Calculated properties

compound  symmetry  system  expt.  theory  remark  electron band mass [m₀]
rock-salt ZnO  Fm-3m  at 12 GPa  ZnO (phase not stated) at ambient pressure: electron mass 0.24 m_e (single crystal, bare mass, above LO phonon frequency, Faraday effect)  WC  -  0.21
sphalerite (ZnS)  -  +2.4% (001) biaxial strain  unstrained ZnS (F-43m): electron mass 0.2 m_e (infrared cyclotron resonance in pulsed fields)  DFT (LDA)  -  0.16
Sr3SnTe4  Pm-3m  -  -  DFT (LDA)  -  0.10
6H-SiC  P63mc  -  electron mass 0.61 m_e (6H)  DFT-PBE  -  0.49
TiSiC<sub>2</sub>  R3m  -  -  DFT-r2SCAN  -  0.82
CaF<sub>2</sub>  Fm-3m  -0.5% (001) biaxial strain  -  DFT-PBE  -  0.56
antifluorite Na2Se  Fm-3m  at 1 GPa  -  mBJ  -  0.38
zinc-blende AlP  F-43m  +1.5% (001) biaxial strain  -  DFT-PBEsol  doubtful: the result may have an error that comes from the set-up or the analysis  0.34
alpha-BeSO<sub>4</sub>  -  -  -  GLLB-SC  -  0.65
wurtzite BeO  P63mc  -  -  LDA (VWN)  -  0.62
CuAu-ordered GaAlN2  P-4m2  +0.8% biaxial strain in the (001) plane  -  DFT-PBE  -  0.25
2H-SnS2  P-3m1  +2% biaxial strain in the (0001) plane  -  DFT (LDA)  -  0.36
ZnGeN<sub>2</sub>  R-3m  -  -  PBE+U  -  0.35
AlBNAs  R3m  -  -  SCAN  -  0.35
LaOCl  P4/nmm  at 4.5 GPa  -  DFT-PBEsol  -  0.62
cubic diamond (C)  -  +2% (001) biaxial strain  unstrained C (diamond, Fd-3m): electron mass 0.386 m_e (single crystal, conductivity, time-resolved cyclotron resonance)  DFT-PBE  -  0.42
MgHgSe2  P3m1  -  -  PW91  doubtful: the gap is so narrow that the bands may be inverted  0.04
LiF  -  -0.5% (111) biaxial strain  -  SCAN  -  0.87
LiYSe<sub>2</sub>  R-3m  -  -  DFT-PBEsol  -  0.40
MgZnO<sub>2</sub>  P-6m2  -2% (0001) biaxial strain  -  optB88-vdW  -  0.25
AlBN<sub>2</sub>  P-4m2  +1% (110) biaxial strain  -  DFT-PBE  -  0.42
cubic BP  -  strained +2.25% in shear between [110] and [001]  unstrained BP (zincblende, F-43m): electron mass 0.67 m_e (300 K)  optB88-vdW  doubtful  0.33
SiGe  P-6m2  -  -  DFT-PBEsol  doubtful: the gap is so narrow that the bands may be inverted  0.39
MgCN<sub>2</sub>  R-3m  +1.2% (0001) biaxial strain  -  BLYP  -  0.92